Simulation summary

Task: estimate the PBEsol+U result for layered perovskite potassium tetrafluoronickelate(II).
Answer: net magnetic moment μ 0.29 Bohr magnetons per atom

Task: estimate the BLYP+D3 result for Cd2 Te3 Zn1 [Cm] (uniaxial strain ∥ [001]: -1%).
Answer: average volume per atom 33.7 Å³ per atom

Task: estimate the PBEsol result for GdFeCoGe2 [I-4m2].
Answer: net magnetic moment μ 1.41 Bohr magnetons per atom

Q: What does PBEsol give for Co1 Ti1 [Pm-3m] (remark: without LO-TO splitting)?
A: The highest-frequency Γ mode without LO–TO splitting is 237 cm-1.

Q: What does PET-OMat-S (machine-learned potential) give for Co1 Cu1 Ni2 [I-4m2]?
A: The Voigt–Reuss–Hill shear modulus is 77.06 GPa, the polycrystalline Young's modulus (Hill) is 202.9 GPa, the c11 is 243.3 GPa, the c12 is 160.1 GPa, the c13 is 152.7 GPa and the c33 is 240.7 GPa.

In the lab, RbI (B1 (NaCl-type), Fm-3m) at ambient pressure shows a bulk modulus of 11 GPa.
Task: estimate the PBE result for rubidium iodide [P6_3/mmc] (pressure: 1 GPa).
Answer: K0 14 GPa

As measured, unstrained AlTaO4 (C2/m) has a volume of 11.73 Å³/atom (diffraction).
Task: estimate the PBE result for AlTaO4 [C2/m] (-1% uniaxial strain along [010]).
Answer: average volume per atom 12.0 Å³ per atom

Q: What does optB88-vdW give for Hf3 Re1 S8 [P-6m2] (remark: doubtful)?
A: The density of states within about 0.4 eV of the Fermi energy is 0.280 states/eV per atom.

Q: What does PET-OMAD-S+D3(BJ) (machine-learned potential) give for HgZnS2 [P3m1] (+1% biaxial strain in the (10-10) plane)?
A: The lowest zone-centre optic mode frequency (negative when imaginary) is 36.82 cm-1.

Task: estimate the PBEsol result for CeNi2As2 [I4/mmm] (remark: doubtful).
Answer: net magnetic moment μ 0.05 Bohr magnetons per atom

Task: estimate the PBEsol result for Ga1 N3 Sc1 Y1 [P3m1] ((0001) plane strained biaxially by -3.6%).
Answer: a-axis length 3.116 Å, lattice parameter c 7.837 Å, ρ_calc 6.188 g/cm³, average nearest-neighbour interatomic distance 2.195 Å, shortest center-to-vertex distance in the Y coordination polyhedron 2.312 Å and longest Y–neighbour distance in the first coordination sphere 2.319 Å

Q: What does optB86b-vdW give for C4 Ir1 Sc3 [Immm]?
A: The density of states within about 0.2 eV of the Fermi energy is 0.325 states/eV per atom.